Lattice thermal conductivity at 300 K: theory against experiment

### orthorhombic ZnSb (Pbca)
| source | value | notes |
|---|---|---|
| Boltzmann equation in PET-MAD, on a structure that the potential relaxed and DFT didn't, by the Boltzmann equation in a learned potential | 2.95 W/(m K) | calculated |
| Boltzmann equation in r2SCAN | 2.54 W/(m K) | calculated |
| r²SCAN | 2.6 W/(m K) | calculated |
| measured | 1.6 W/(m K) | thermal conductivity, thermoelectric material |

### Al (Fm-3m)
| source | value | notes |
|---|---|---|
| r²SCAN | 21 W/(m K) | calculated |
| measured | 2.4 W/(cm K), or 240 W/(m K) | thermal conductivity, fcc |

### fluorite-type CoSi2 (Fm-3m)
| source | value | notes |
|---|---|---|
| r²SCAN | 24 W/(m K) | calculated |
| measured | 51 W/(m K) | thermal conductivity, ceramic, 350 K |

### Al2SiO5 (Pnnm)
| source | value | notes |
|---|---|---|
| Boltzmann equation in the hybrid HSE06, by the Boltzmann equation in HSE06 | 10.03 W/(m K) | calculated |
| Boltzmann equation in r2SCAN+rVV10 | 13.02 W/(m K) | calculated |
| r²SCAN | 11 W/(m K) | calculated |
| Boltzmann equation in r2SCAN | 11.74 W/(m K) | calculated |
| measured | 7.57 W/(m K) | thermal conductivity, andalusite, polycrystal, 298 K |
| measured | 11 W/(m K) | thermal conductivity, andalusite, 273 K |
| measured | 7.58 W/(m K) | thermal conductivity, andalusite, 293 K |
| measured | 6.57 W/(m K) | thermal conductivity, polycrystal, 303 K, steady-state |

### monoclinic GaTe
| source | value | notes |
|---|---|---|
| r2SCAN+rVV10 | 5.4 W/(m K) | calculated |
| Boltzmann equation in r2SCAN+rVV10 | 5.38 W/(m K) | calculated |
| measured | 8 W/(m K) | thermal conductivity, single crystal, 300 K, laser flash |

### CuP2 (P21/c)
| source | value | notes |
|---|---|---|
| Boltzmann equation in PET-MAD, on a structure that the potential relaxed and DFT didn't, by the Boltzmann equation in a learned potential | 2.44 W/(m K) | calculated |
| measured | 4.66 W/(m K) | thermal conductivity, single crystal, in the basal plane, 300 K, less the electrons' part, steady-state comparative method |
| measured | 3.57 W/(m K) | thermal conductivity, single crystal, along a, 300 K, less the electrons' part, steady-state comparative method |

### C40 TaSi2 (P6222)
| source | value | notes |
|---|---|---|
| r²SCAN | 19 W/(m K) | calculated |
| measured | 0.38 W/(cm K), or 38 W/(m K) | thermal conductivity, hexagonal |

### AgIn5Te8 (P-42m)
| source | value | notes |
|---|---|---|
| Boltzmann equation in PET-OMat, on a structure that the potential relaxed and DFT didn't, by the Boltzmann equation in a learned potential | 1.34 W/(m K) | calculated |
| r2SCAN+rVV10 | 1.8 W/(m K) | calculated |
| Boltzmann equation in r2SCAN+rVV10 | 1.81 W/(m K) | calculated |
| r²SCAN | 1.993 W/(m K) | calculated |
| GGA-PBEsol | 1.568 W/(m K) | calculated |
| measured | 1.08 W/(m K) | thermal conductivity, polycrystal, 295 K, laser flash |

### zinc-blende InP
| source | value | notes |
|---|---|---|
| PET-OMat-S+D3(BJ) (machine-learned potential) | 66.26 W/(m K) | calculated |
| GGA-PBEsol | 66.41 W/(m K) | calculated |
| PET-OMat-S (machine-learned potential) | 64.35 W/(m K) | calculated |
| Boltzmann equation in the hybrid HSE06, by the Boltzmann equation in HSE06 | 81.54 W/(m K) | calculated |
| Slack's formula on r2SCAN's elastic constants | 13.6 W/(m K) | calculated |
| measured | 70 W/(m K) | thermal conductivity, cubic |

### calcite-type MnCO3
| source | value | notes |
|---|---|---|
| r2SCAN+U | 6.7 W/(m K) | calculated |
| measured | 3.85 W/(m K) | thermal conductivity, polycrystal, 97% dense, 304 K, measured on a machined disk |

### rock-salt NaBr (Fm-3m)
| source | value | notes |
|---|---|---|
| r²SCAN | 3.259 W/(m K) | calculated |
| r2SCAN+rVV10 | 3.7 W/(m K) | calculated |
| PET-OMAD-S+D3(BJ) (machine-learned potential) | 4.493 W/(m K) | calculated |
| PET-MAD-S 1.6 (machine-learned potential) | 3.087 W/(m K) | calculated |
| GGA-PBEsol | 2.943 W/(m K) | calculated |
| measured | 2.38 W/(m K) | thermal conductivity, polycrystal, 273 K, pressed compact |
| measured | 2.5 W/(m K) | thermal conductivity, 298 K |
| measured | 2.8 W/(m K) | thermal conductivity, 300 K |

### CrGeTe3 (R-3)
| source | value | notes |
|---|---|---|
| r2SCAN+rVV10 | 8.5 W/(m K) | calculated |
| measured | 1.477 W/(m K) | thermal conductivity, polycrystal, 300 K, less the electrons' part, total conductivity less the Wiedemann-Franz electronic part |
| measured | 1.4 W/(m K) | thermal conductivity, polycrystal, 95% dense, 295 K, laser flash |